Formula, Space group, Case, Theory, Remark, Result, lab value
GdTa2B6, P6/mmm, -, DFT-PBE, -, ΔEf -0.64 eV per atom, -
CsHgScTe3, Cmcm, -, DFT-r2SCAN, -, ΔEf -1.05 eV per atom, -
CaPtTe, F-43m, -, DFT-PBE, -, mean atomic volume 24.9 Å³/atom, -
CaLaNiO4, P4/mmm, -, DFT-r2SCAN, -, ΔEf -2.65 eV per atom, -
NiCoMn2O6, R3, start: r²SCAN, spin-polarised G0W0 from r²SCAN, -, energy of the lowest unoccupied d state above the CBM (G0W0 from r2SCAN) 0.00 eV, -
MnFe2O6, P312, -, DFT-HSE06, -, HSE06 band gap 1.80 eV, -
K2CuVS4, Fddd, -, DFT-PBE, -, ΔEf -1.04 eV per atom, -
TlCl, I41/amd, -, r²SCAN+rVV10, -, mass density 6.70 g/cm^3; energy relative to the most stable decomposition products 21 meV/atom; E_coh 3.03 eV per atom, "TlCl (Pm-3m): density = 7.02 g/cm³, cohesive energy = 2.6 eV per atom"
Mn3Si, I4/mmm, -, DFT-r2SCAN, -, mean atomic volume 12.0 Å³/atom, Mn3Si (Fm-3m): volume = 11.71 Å³/atom (diffraction)
Cr5S3Cl4, Cm, -, r²SCAN+rVV10, -, largest atomic magnetic moment 3.43 μB; μ_0M_s 0.00 T; abs((N_↑ − N_↓)/(N_↑ + N_↓)) at EF 0.0 %; min(E_non-FM) − EFM -44 meV per magnetic atom, -
CuCrF6, P-1, -, DFT-HSE06, -, mass density 3.70 g/cm^3, -
SrAg3O4, Pm-3n, -, r²SCANh, -, ΔEf -0.89 eV per atom, -
Ca2CrWO6, P21/c, -, DFT-r2SCAN, -, mass density 6.07 g/cm^3; energy relative to the most stable decomposition products 30 meV/atom; E_coh 6.07 eV per atom; total DOS at the Fermi energy 0.22 per eV per atom, -
DyScS3, R32, -, r²SCAN+rVV10, 4f moments left out, net magnetic moment μ 0.00 μ_B/atom, -
LiMnPO5, R32, -, r²SCAN+U, -, ΔEf -2.21 eV per atom, -
Ba2CuTaO6, Fm-3m, -, DFT-PBE, -, largest atomic magnetic moment 0.78 μB; μ_0M_s 0.00 T; min(E_non-FM) − EFM -133 meV per magnetic atom, -